ReSSe (space group P6$_{3}$mc)
functional: r2SCAN meta-GGA
density of states within about 0.2 eV of the Fermi level: 0.704 states/eV per atom

ordered Hf$_{0.25}$Ti$_{0.75}$Si (space group Pm)
functional: GGA-PBEsol
density of states within about 0.2 eV of the Fermi level: 0.306 states/eV per atom

hcp magnesium metal (space group P6$_{3}$/mmc), biaxially strained by -3.6% in the (11$\bar{2}$0) plane, cell otherwise fixed
functional: DFT-LDA
remark: doubtful
density of states within about 0.2 eV of the Fermi level: 0.369 states/eV per atom

simple cubic bismuth
functional: SCAN
density of states within about 0.2 eV of the Fermi level: 0.507 states/eV per atom
mean Fermi velocity: 17.88 10⁵ m/s

Ag2H2PCl (space group Amm2), at 6 GPa
functional: PBE+D3(BJ)
density of states within about 0.2 eV of the Fermi level: 0.067 states/eV per atom

tin carbide (SnC) (space group Imm2)
functional: rev-vdW-DF2
density of states within about 0.2 eV of the Fermi level: 0.281 states/eV per atom

SnAu$_{3}$ (space group Pm$\bar{3}$m)
functional: DFT-LDA
density of states within about 0.2 eV of the Fermi level: 0.344 states/eV per atom
shear modulus (Hill average): 15.60 GPa
Young's modulus (Hill average): 45.22 GPa
elastic constant C11: 168.2 GPa
elastic constant C12: 137.9 GPa
elastic constant C44: 15.92 GPa

RuNiAl2 (space group P4/mmm), +1.5% shear strain between [100] and [001]
functional: TPSS
density of states within about 0.2 eV of the Fermi level: 0.344 states/eV per atom
mean Fermi velocity: 5.354 10⁵ m/s

CuAl (space group P$\bar{6}$m2), -1% uniaxial strain parallel to [1$\bar{1}$00]
functional: AM05
density of states within about 0.2 eV of the Fermi level: 0.237 states/eV per atom
mean Fermi velocity: 8.253 10⁵ m/s
energy relative to the unstrained cell: 0.282 meV/atom
uniaxial stress, positive in tension: -0.955 GPa

LiPt2 (space group Fd-3m)
functional: revPBE
remark: doubtful
density of states within about 0.2 eV of the Fermi level: 0.395 states/eV per atom

CsCl-type HgLa (space group Pm$\bar{3}$m), under biaxial strain of -1.5% in the (001) plane
functional: r2SCAN+D4
density of states within about 0.2 eV of the Fermi level: 1.377 states/eV per atom
mean Fermi velocity: 3.227 10⁵ m/s
energy relative to the unstrained cell: 1.502 meV/atom
mean in-plane stress, positive in tension: -0.662 GPa

TiWB3 (space group Cmcm)
functional: GGA-PBEsol
density of states within about 0.2 eV of the Fermi level: 0.373 states/eV per atom

TaAsBr (space group R3m), at a pressure of 1 GPa
functional: GGA-PBE
density of states within about 0.2 eV of the Fermi level: 0.505 states/eV per atom

Ti$_{2}$CSi (space group Pmmn), at a pressure of 3 GPa
functional: TPSS
density of states within about 0.2 eV of the Fermi level: 0.360 states/eV per atom

OsBC (space group P-6m2), on the lattice of MnBC
functional: DFT-LDA
density of states within about 0.2 eV of the Fermi level: 0.811 states/eV per atom
mean Fermi velocity: 4.357 10⁵ m/s

VTa$_{2}$P$_{3}$ (space group P$\bar{6}$)
functional: r2SCAN+rVV10
density of states within about 0.2 eV of the Fermi level: 0.478 states/eV per atom

PtNi (space group R$\bar{3}$m), under +4.5% shear between [0001] and [11$\bar{2}$0]
functional: GGA-PBEsol
density of states within about 0.2 eV of the Fermi level: 1.444 states/eV per atom
mean Fermi velocity: 3.365 10⁵ m/s
spin polarisation near the Fermi level: -65.69 %
largest spin moment on one atom: 0.755 μB
energy relative to the unstrained cell: 8.231 meV/atom
shear stress: 4.414 GPa
observed: unstrained Ni0.5Pt0.5 (alloy, Fm-3m): ordered moment = 0.28 μB (for Ni, magnetic diffuse neutron scattering)

GaSbSeTe2, sheet
functional: GGA-PBE
density of states within about 0.2 eV of the Fermi level: 0.368 states/eV per atom

tetragonal SRO (space group I4/mcm)
functional: GGA-PBE
density of states within about 0.2 eV of the Fermi level: 0.437 states/eV per atom
spin polarisation near the Fermi level: -36.00 %
largest spin moment on one atom: 1.315 μB
energy relative to the C2/m structure: -17.15 meV/atom
observed: SrRuO3 (perovskite, Pnma): ordered moment = 1.4 μB (for Ru, neutron diffraction)

Sn$_{2}$Ag$_{3}$Au$_{3}$ (space group P$\bar{6}$m2), fixed Au$_{3}$Cu$_{3}$Sn$_{2}$ cell
functional: AM05
density of states within about 0.2 eV of the Fermi level: 0.241 states/eV per atom

ordered Sn$_{0.5}$Ge$_{0.5}$Pb$_{2}$ (space group P3m1)
functional: GGA-PBE
density of states within about 0.2 eV of the Fermi level: 0.232 states/eV per atom

L12 GaFe$_{3}$ (space group Pm$\bar{3}$m), uniaxial [001] strain of +3%, laterally clamped
functional: WC
density of states within about 0.2 eV of the Fermi level: 0.503 states/eV per atom
mean Fermi velocity: 2.625 10⁵ m/s
spin polarisation near the Fermi level: -20.16 %
largest spin moment on one atom: 2.375 μB
observed: unstrained GaFe3 (Fm-3m): ordered moment = 2.5 μB (for Fe)

AlMg (space group Pm$\bar{3}$m)
functional: SCAN
density of states within about 0.2 eV of the Fermi level: 0.360 states/eV per atom
energy relative to the CuPt type structure: 48.08 meV/atom

Cu$_{2}$Pt (space group C2/m), under biaxial strain of +1% in the (001) plane
functional: DFT-LDA
density of states within about 0.2 eV of the Fermi level: 0.410 states/eV per atom
energy relative to the unstrained cell: 2.438 meV/atom
mean in-plane stress, positive in tension: 3.066 GPa

Au$_{2}$PbPBi (space group Amm2)
functional: DFT-LDA
density of states within about 0.2 eV of the Fermi level: 0.432 states/eV per atom

AgMo (space group P4/mmm), under biaxial strain of +1.2% in the (001) plane
functional: r2SCAN+rVV10
density of states within about 0.2 eV of the Fermi level: 0.702 states/eV per atom
mean Fermi velocity: 6.034 10⁵ m/s

Ni$_{5}$PdFeMn (space group Amm2), under biaxial strain of +1.5% in the (001) plane
functional: GGA-PBE
density of states within about 0.2 eV of the Fermi level: 0.718 states/eV per atom
spin polarisation near the Fermi level: -46.93 %
largest spin moment on one atom: 3.473 μB
energy relative to the unstrained cell: 3.657 meV/atom
mean in-plane stress, positive in tension: 3.191 GPa

AuIrLa$_{2}$Si$_{2}$ (space group Imm2), -3% uniaxial strain parallel to [100]
functional: optB88-vdW
density of states within about 0.2 eV of the Fermi level: 0.692 states/eV per atom

Ag$_{2}$La (space group P6/mmm)
functional: GGA-PBEsol
density of states within about 0.2 eV of the Fermi level: 0.887 states/eV per atom
mean Fermi velocity: 4.180 10⁵ m/s

Pd$_{4}$Se (space group P$\bar{4}$2$_{1}$c), +0.5% uniaxial strain parallel to [001]
functional: r2SCAN meta-GGA
density of states within about 0.2 eV of the Fermi level: 0.462 states/eV per atom
energy relative to the unstrained cell: 0.100 meV/atom
uniaxial stress, positive in tension: 0.377 GPa

ReSeTe, 2D sheet
functional: RPBE
density of states within about 0.2 eV of the Fermi level: 0.719 states/eV per atom

VTaN$_{2}$ (space group Amm2), under biaxial strain of +1.6% in the (001) plane
functional: SCAN
density of states within about 0.2 eV of the Fermi level: 0.077 states/eV per atom